First-principles data

formula, symmetry, system, method, cell volume per atom [Å^3/atom], observed
SnCu, P6/mmm, -, DFT (r2SCAN), 19, SnCu (P63/mmc): volume = 19.33 Å³/atom (diffraction)
Na2Mg2SbAs, P4/nmm, 2 + 2 superlattice, hybrid DFT (HSE06), 25, -
CoFe₇, "Im3̄m, No. 229", -, SevenNet-0 (machine-learned potential), 12, -
GaIn₃ScN₅, "R3m, No. 160", -, PET-OMat-S (machine-learned potential), 15, -
Ga₄Ni₄Nb₃Ta, "P4̄3m, No. 215", -, DFT (r2SCAN), 15, -
Pt₂TaMg, "P4/mmm, No. 123", -, SevenNet-l3i5 (machine-learned potential), 17, -
GaIn₅As₂Sb₄, "C2, No. 5", biaxially strained by +1.5% in the (001) plane, HISS, 32, -
TiMoNi, Fmmm, -, DFT (r2SCAN), 14, -
Zn₂HgCd₃Te₆, "Cm, No. 8", -, HISS, 33, -
Hf₂H₄Se₃S, "Cm, No. 8", -, rVV10, 21, -
ScK₂CsP₂O₈, "P3̄m1, No. 164", under uniaxial strain of +1.2% in the [112̄0] direction, PET-OMAD-S (machine-learned potential), 15, "unstrained ScK2CsP2O8 (P-3m1): volume = 14.72 Å³/atom (293 K, diffraction)"
anti-CdI2-type Ti₂O, -, under uniaxial strain of +1% in the [11̄00] direction, DFT (r2SCAN), 12, -
SnPbSSe, "P2/m, No. 10", biaxially strained by +0.8% in the (010) plane, hybrid DFT (HSE06), 27, -
Ba₂GeO₄, "Ama2, No. 40", -, mBEEF, 18, -
black P, -, -, r2SCAN+D3(BJ), 19, "volume = 19.03 Å³/atom (293 K, diffraction)"
BiTi₂Sc₂Sb, "I4mm, No. 107", -, r2SCAN+rVV10, 21, -